Computed values

rutile germanium oxide, (001)-plane biaxial strain: +1.2% by PET-OMAD-S (machine-learned potential) => V/N 9.6 Å^3/atom; vs experiment: unstrained GeO2 (P42/mnm): volume = 9.23 Å³/atom (diffraction)
HfSTe, two-dimensional crystal, strained -0.5% along both in-plane axes by r²SCAN => conduction band minimum below the vacuum level 4.63 eV
rhombohedral lanthanum orthotantalate in R-3m by GGA-PBE => D_calc 8.451 g cm⁻³, mean nearest-neighbour (NN) spacing 2.143 angstrom, a-axis length 3.803 angstrom, c 18.07 angstrom, average of the 8 shortest interatomic distances from the La site 2.468 angstrom
tetragonal Pb4SSe3 in I4/mmm, uniaxially strained by +1.5% along [001] by GGA-PBEsol => V/N 28.1 Å^3/atom
orthorhombic Sn2S3Se in Pmc21, uniaxial [010] strain of +2.4%, laterally clamped by PBE+D3(BJ) (remark: doubtful) => direction-averaged hole mass m_h (harmonic mean) 0.717 m0
In7P6As in R3m, +0.8% biaxial strain in the (0001) plane by GGA-PBEsol => calculated band gap 0.25 eV
kesterite copper zinc tin selenide by LAK (remark: doubtful: it includes the strain energy of another functional's geometry) => ΔH_f -0.51 eV/atom; vs experiment: formation enthalpy = -392 kJ/mol, or -0.5079 eV/atom (calorimetry of direct synthesis from the elements)
orthorhombic WMoRu5Ir in Amm2 by r²SCAN => density of states within about 0.2 eV of the Fermi energy 0.802 states/eV per atom
Ba2PCl in R-3m, -1.6% uniaxial strain along [11-20] by WC => calculated direct gap E_g,dir 0.963 eV
BiSb3Se3Te3, two-dimensional crystal, uniaxially strained in-plane by +1%, normal to a shortest lattice vector by GGA-PBEsol => in-plane transverse strain -0.286 %
Ag5PS4 in Cmc21 by MACE-MPA-0 (machine-learned potential) (remark: without LO-TO splitting) => ω_max(Γ) 396 1/cm
orthorhombic AgCuHgI4 in P222, (100)-plane biaxial strain: +0.8% by r²SCAN+D4 => calculated band gap 0.74 eV
tetragonal Zn2SSe in P-4m2, (001)-plane biaxial strain: -2.4% by GGA-PBEsol => V/N 20.3 Å^3/atom
tetragonal FeCo2Ni in P4/mmm, (100)-plane biaxial strain: +1% by PET-OMat-S (machine-learned potential) => E_strained − E_unstrained 1.297 meV per atom, average in-plane normal stress (+ tensile, − compressive) 1.763 GPa
rhombohedral Mn2NiPdSb2 in R3m by PET-OMat-S (machine-learned potential) => compression modulus 106 GPa
monoclinic Pt3NiGe2Si2 in Pm, (010)-plane biaxial strain: +1.6% by AM05 => density of states within about 0.2 eV of the Fermi energy 0.310 states/eV per atom
RbBe2BO3F2 in R32, on the lattice of KBe2BO3F2 by GGA-PBEsol => lowest ω_opt(Γ) (< 0 if imaginary) 76.56 1/cm, average ε_∞ 2.318, long-wavelength refractive index n_∞ averaged over polarisation directions 1.522, optical birefringence (extraordinary minus ordinary) -0.081; vs experiment: unstrained RbBe2BO3F2 (R32): size of the birefringence = 0.08 (single crystal, at 200 nm)
monoclinic Ni4SiGe3 in Pm, under biaxial strain of +3% in the (100) plane, other dimensions fixed by GGA-PBEsol => mean nearest-neighbour (NN) spacing 2.339 angstrom, distance from germanium to the closest atom in its first coordination shell 2.350 angstrom, distance from germanium to the furthest atom in its first coordination sphere 2.876 angstrom
ZnSnO2 in P4mm by GW (G₀W₀@PBE) => calculated band gap 2.34 eV
NiAs-type iron monotelluride, uniaxially strained by +1% along [0001] by PBE+rVV10L => net magnetic moment μ 0.75 Bohr magnetons per atom
tetragonal TiVO4 in I-4m2, (110)-plane biaxial strain: +2.4% by GGA-PBEsol => density of states within about 0.2 eV of the Fermi energy 0.537 states/eV per atom, near-E_F spin polarization 92.07 %, maximum site-projected spin moment 0.761 μ_B, E_strained − E_unstrained 7.834 meV per atom, average in-plane normal stress (+ tensile, − compressive) 4.772 GPa
hexagonal Na2NBr in P-6m2 by r²SCAN => V/N 20.4 Å^3/atom
Ge2Sb2Te5 in Cm, +2.4% biaxial strain in the (100) plane by GGA-PBEsol => average in-plane normal stress (+ tensile, − compressive) 2.102 GPa
orthorhombic Ba3SrSi8 in Cmmm, (001)-plane biaxial strain: -0.8% by GGA-PBEsol => a-axis length 8.261 angstrom, cell length b 9.735 angstrom, c 7.066 angstrom, D_calc 4.233 g cm⁻³, mean nearest-neighbour (NN) spacing 2.702 angstrom, distance from strontium to the closest atom in its first coordination shell 3.348 angstrom
orthorhombic scandium orthoniobate in Cmmm, uniaxially strained by -1.5% along [010] by GGA-PBE => E_strained − E_unstrained 2.402 meV per atom, uniaxial stress σ (positive in tension) -4.107 GPa
trigonal Sn2ZrS5Se in P3m1 by rev-vdW-DF2 => D_calc 4.488 g cm⁻³, mean nearest-neighbour (NN) spacing 2.603 angstrom, a-axis length 3.704 angstrom, c 17.69 angstrom, average of the 6 shortest interatomic distances from the Zr site 2.577 angstrom
MgZn3O4 in P3m1, -1.6% biaxial strain in the (0001) plane by r²SCAN => V/N 11.7 Å^3/atom
trigonal SnZnSeTe in P3m1 by GGA-PBE => V/N 33.9 Å^3/atom
monoclinic indium digermanate, (010)-plane biaxial strain: +3.6% by GGA-PBE => conduction-band effective mass 0.20 m0
L10 AuCu in P4/mmm, (001)-plane biaxial strain: -2% by EAM (force field) (remark: doubtful: it relaxed to a cell whose proportions differ from the given one's by over 8%) => V/N 14.4 Å^3/atom; vs experiment: unstrained AuCu (P4/mmm): volume = 14.39 Å³/atom (diffraction)
rhombohedral copper antimony disulphide in R3m by GGA-PBE => V/N 22.7 Å^3/atom; vs experiment: CuSbS2 (Pnma): volume = 20.70 Å³/atom (diffraction)
rhombohedral Nb5C2N3 in R-3m, pressurized to 4 GPa by GGA-PBEsol => V/N 10.6 Å^3/atom